Crystal & Symmetry & Case & experiment & Method & Remark & Highest zone-center phonon frequency [cm-1] \\
\hline
V2GeSn & Pmm2 & - & - & r²SCAN & without LO-TO splitting & 302 \\
NaAg3HfS4 & P-43m & - & - & MACE-MPA-0 (machine-learned potential) & without LO-TO splitting & 356 \\
Zr4InB2Se & P-6m2 & - & - & SevenNet-0 (machine-learned potential) & without LO-TO splitting & 430 \\
CoZn5 & R32 & - & - & SevenNet-l3i5 (machine-learned potential) & without LO-TO splitting & 234 \\
MnCuZn6 & P4/mmm & - & - & PBEsol & doubtful: it relaxed to a cell whose proportions differ from the given one's by over 8%; without LO-TO splitting & 230 \\
MgCd3Te4 & Pmm2 & +1.2% shear strain between [001] and [010] & - & PET-OMat-S (machine-learned potential) & without LO-TO splitting & 242 \\
chalcopyrite AgGaS2 & I-42d & - & highest zone-centre phonon 368.3 cm⁻¹ (E(TO) mode) & r²SCAN+D3(BJ) & without LO-TO splitting & 368 \\
BaAu2Ga2 & I4/mmm & +0.75% uniaxial strain along [001] & - & HSE06 & without LO-TO splitting & 161 \\
VIrCo & P63/mmc & +1.5% biaxial strain in the (0001) plane & - & HSE06 & without LO-TO splitting & 269 \\
LiSrP & P4/nmm & - & - & PBEsol & without LO-TO splitting & 415 \\
CuGa2AsS2 & I-4m2 & -1% uniaxial strain along [100] & - & HSE06 & without LO-TO splitting & 355 \\
Pt2ZrS3Se3 & P3m1 & at 2 GPa & - & r²SCAN+D3(BJ) & without LO-TO splitting & 335 \\
Tl2SbBi & I-42d & - & - & PET-OMAD-S (machine-learned potential) & without LO-TO splitting & 144 \\
Na6In2As3P & Cm & - & - & r²SCAN & without LO-TO splitting & 268 \\
PdMnO2 & R-3m & - & - & r²SCAN & without LO-TO splitting & 581 \\
NiAlGe & F-43m & - & - & LDA & without LO-TO splitting & 291 \\